{"compound": "KBa7Fe2Ti3Nb3O24", "space_group": "R3m", "method": "PBEsol+U", "static relative permittivity": 142}
{"compound": "HfP2O6", "space_group": "Pa-3", "method": "DFT-r2SCAN", "static relative permittivity": 8}
{"compound": "orthorhombic Ga2Se5", "space_group": "P2_12_12, orthorhombic", "method": "r2SCANh", "static relative permittivity": 10}
{"compound": "rhombohedral LaBiAl2O6", "space_group": "R3, rhombohedral", "method": "r2SCANh", "static relative permittivity": 60}
{"compound": "tetragonal CaMg5Ta2O2N6", "space_group": "P4bm, tetragonal", "method": "DFT-r2SCAN", "static relative permittivity": 34}
{"compound": "MoO3", "space_group": "P-1", "method": "DFT-r2SCAN", "static relative permittivity": 28, "measured": "MoO3 (phase not stated): static permittivity = 12 (77 K, at 10 kHz)"}
{"compound": "Al3O3(PO4)", "space_group": "P31m", "method": "DFT-r2SCAN", "static relative permittivity": 6}
{"compound": "triclinic GeWO5", "space_group": "P-1, triclinic", "method": "r2SCANh", "static relative permittivity": 17}
{"compound": "CsLu2TaO6", "space_group": "C2/m", "method": "r2SCANh", "static relative permittivity": 13}
{"compound": "MnSiP5", "space_group": "P-1", "method": "DFT-r2SCAN", "static relative permittivity": 23}
{"compound": "monoclinic LaTaO4", "space_group": "C2/c, monoclinic", "method": "DFT-r2SCAN", "static relative permittivity": 22, "measured": "LaTaO4 (monoclinic P21/c): static permittivity = 21.2 (ceramic, 300 K, infrared reflectivity fit)"}
{"compound": "monoclinic HfO2", "space_group": "P2_1/c, monoclinic", "method": "PBE0", "static relative permittivity": 17, "measured": "static permittivity = 17 (monoclinic)"}
{"compound": "rhombohedral PbTiO3", "space_group": "R3m, rhombohedral", "method": "r2SCANh", "static relative permittivity": 192, "measured": "PbTiO3 (phase not stated): static permittivity = 200 (approximate, ceramic with PbTiO3 main phase)"}
{"compound": "orthorhombic NaCaPbInSe4", "space_group": "Imma, orthorhombic", "method": "DFT-r2SCAN", "static relative permittivity": 130}
{"compound": "rhombohedral MgAuInS3", "space_group": "R3m, rhombohedral", "method": "HSEsol", "static relative permittivity": 9}
{"compound": "orthorhombic Sc4TiO8", "space_group": "Amm2, orthorhombic", "method": "DFT-r2SCAN", "static relative permittivity": 24}
{"compound": "cubic Ga4GeS4", "space_group": "Pa-3, cubic", "method": "HSEsol", "static relative permittivity": 11}
{"compound": "Mg2Hf(CN2)N2", "space_group": "P-3m1", "method": "DFT-r2SCAN", "static relative permittivity": 26}
{"compound": "monoclinic Cu(BF4)F", "space_group": "P2_1/c, monoclinic", "method": "r2SCAN+U+rVV10, with HSE06's ε∞", "static relative permittivity": 4}
{"compound": "tetragonal AgBS2", "space_group": "I-42d, tetragonal", "method": "DFT-r2SCAN", "static relative permittivity": 9}
{"compound": "tetragonal Li3Ta3OS2F12", "space_group": "P4/n, tetragonal", "method": "r2SCANh", "static relative permittivity": 6}
{"compound": "triclinic TiSnF6", "space_group": "P1, triclinic", "method": "DFT-r2SCAN", "static relative permittivity": 22}
{"compound": "Cs2Rb3KTa2O8", "space_group": "R3", "method": "DFT-r2SCAN", "static relative permittivity": 7}
{"compound": "monoclinic Cu2B2TeSe3", "space_group": "P2_1, monoclinic", "method": "DFT-HSE06", "static relative permittivity": 9}